At the r2SCAN+rVV10 level, cubic BAs in F4̄3m, No. 216 shows a shear modulus G of 138 GPa and an elastic modulus of 313 GPa. Experiment gives it a shear modulus of 128 GPa (zinc blende, single crystal, from measured elastic constants) and a Young's modulus of 388 GPa (cubic, single crystal). According to r2SCAN meta-GGA, Zr₃V₅Si in C2/m, No. 12 has a shear modulus G of 33 GPa and an elastic modulus of 90 GPa. At the r2SCAN+rVV10 level, MgGa2Se2S2 in R-3m shows a shear modulus G of 22 GPa and an elastic modulus of 56 GPa. According to r2SCAN meta-GGA, Ti4Be5Si3 in Amm2 has a shear modulus G of 135 GPa and an elastic modulus of 313 GPa. At the r2SCAN meta-GGA level, Zr₁₃Re₂ in I4/m, No. 87 shows a shear modulus G of 31 GPa and an elastic modulus of 85 GPa. At the r2SCAN+rVV10 level, K2Ge2Se3 in C2/m shows a shear modulus G of 8 GPa and an elastic modulus of 21 GPa. According to r2SCAN meta-GGA, ErMgHg₂ in Fm3̄m, No. 225 has a shear modulus G of 29 GPa and an elastic modulus of 77 GPa. According to r2SCAN meta-GGA, CuNi₃O₇ in P1̄, No. 2 has a shear modulus G of 39 GPa and an elastic modulus of 103 GPa. According to r2SCAN+rVV10, ZnInSbTe in R3m, No. 160 has a shear modulus G of 22 GPa and an elastic modulus of 58 GPa. At the r2SCAN meta-GGA level, LiMg in Fd-3m shows a shear modulus G of 13 GPa and an elastic modulus of 33 GPa. According to r2SCAN meta-GGA, Al₆WO₁₂ in R3̄, No. 148 has a shear modulus G of 43 GPa and an elastic modulus of 109 GPa. According to r2SCAN+rVV10, K₂SnCl₂F₂ in Pnma, No. 62 has a shear modulus G of 10 GPa and an elastic modulus of 27 GPa.